Computed values

According to DFT-PBEsol, a MgPt3In5Te(011) slab (Fmm2, #42) has a specific surface energy of 0.74 J/m^2.
At the r2SCAN+rVV10 level, MgWN2 (P6_3/mmc, #194) shows a mass density of 10.19 g/cc, an energy above the lowest-energy combination of other phases of -225 meV/atom and a crystal binding energy relative to isolated atoms of 6.09 eV per atom.
According to DFT-r2SCAN, a neutral O-site vacancy in Sc5O6 (C2/m, #12) (O-rich) has a defect formation energy of 6.87 eV.
At the DFT-r2SCAN level, MgRh2Ga (P6_3/mmc, #194) shows a mass density of 7.93 g/cc, an energy above the lowest-energy combination of other phases of 273 meV/atom, a crystal binding energy relative to isolated atoms of 4.32 eV per atom and an electronic DOS g(EF) of 0.79 per eV per atom.
At the HSE06+D3 level, Li2CdSnS4 (C2/m, #12) shows a cell volume per atom of 22.2 A^3/atom. Experiment gives Li2CdSnS4 (Pmn21) a volume of 22.48 Å³/atom (296 K, diffraction).
At the DFT-r2SCAN level, Y2W3O12 (R-3c, #167) shows a cell volume per atom of 21.9 A^3/atom.
At the r2SCAN+rVV10 level, TlAs (P4/nmm, #129) shows a formation energy of 0.26 eV per atom.
According to DFT-r2SCAN, Mg3NiNb2O9 (P321, #150) (remark: the magnetic order is undecided) has a net magnetic moment μ of 0.13 Bohr magnetons per atom.
At the HSE06+D3 level, (C3AsN3F8)3(C3AsN3IF7) (P1, #1) shows a formation energy of -1.24 eV per atom.
According to DFT-HSE06, Ruddlesden–Popper Sr3Ti2O7 (I4/mmm, #139) has a formation energy of -3.21 eV per atom.
At the r2SCAN+rVV10 level, BiScO4 (P2/c, #13) shows an elastic shear modulus of 36 GPa and a tensile modulus of 100 GPa.
According to r2SCAN+rVV10, ZrTi4MoO13 (C2/m) has a cell volume per atom of 12.0 A^3/atom.